First-principles data

GW (G0W0@PBE) run on wurtzite SeZn (space group P63mc) finished: computed E_gap = 2.41 eV; vs experiment: band gap = 2.8 eV (wurtzite, 300 K, direct)
GW (G0W0@PBE) run on argutite (GeO2), starting from orthorhombic Pnnm finished: computed E_gap = 3.30 eV; vs experiment: band gap = 4.68 eV (rutile)
r2SCAN+D3(BJ) run on Cl2CuK (space group P4/mmm), constrained to the AgCuCl2 lattice finished: computed E_gap = 0.77 eV
hybrid DFT (HSE06) run on HfPtSe4 (space group P2/m), pressurized to 8 GPa finished: computed E_gap = 0.00 eV
HSE06@PBE run on Al3GaO6 (space group Pm), +0.8% isotropic strain within the (001) plane finished: computed E_gap = 4.97 eV; vs experiment: Al3GaO6 (alloy, R-3c): band gap = 7.88 eV (film, XPS energy-loss onset)
DFT (LDA) run on SSe2TeTi2 (space group P3m1), -3% isotropic strain within the (0001) plane finished: computed E_gap = 0.00 eV
HSE06@PBE run on GeS2Sn (space group Pma2) finished: computed E_gap = 1.14 eV
vdW-DF2 run on GeO4Pb3 (space group Cm), constrained to the Sn3GeO4 lattice finished: computed E_gap = 1.54 eV